crystal	symmetry	case	measured	theory	remark	work function [eV]
ordered Ta0.5Nb0.5C(1 1 0) surface	P4/mmm	8.9 Å thick film	-	DFT (PBEsol)	-	3.69
InYN2(1 1 0) surface	P4/mmm	11.9 Å thick film	-	DFT (PBE)	-	3.65
WN	-	(10-10) film, about 8 Å thick, with Ta for the outermost W	-	DFT (PBEsol)	-	4.33
Fe2YSi2(1 0 0) surface	I4/mmm	5.9 Å thick film	-	DFT (PBEsol)	doubtful	4.36
6R-TaS2	R3m	two-dimensional (2D) nanosheet, 3 ML	TaS2 (P63/mmc): work function = 5.6 eV	DFT (PBE)	-	5.09
PtNiGeSi	Pmn21	(100) surface, 5.3 Å film	-	DFT (PBEsol)	-	4.62
RuNiAl3	I4mm	(100) surface, 10.7 Å film	-	DFT (PBE)	-	4.09
ordered Zr0.2Ti0.8N(0 0 1) surface	I4/m	8.6 Å thick film	-	DFT (PBEsol)	-	2.70
AgZn2Sr(1 1 0) surface	P4/mmm	9.7 Å thick film	-	DFT (PBEsol)	-	3.03
CuAl2-type CrSb2	I4/mcm	(101) surface, 8.6 Å film	-	DFT (PBE)	-	4.34
CoTi	-	(110) film, about 8 Å thick, with Ga for the outermost Ti	-	PW91	-	4.63
Ti2CN(1 1 0) surface	P4/mmm	6.4 Å thick film	-	DFT (PBEsol)	-	3.57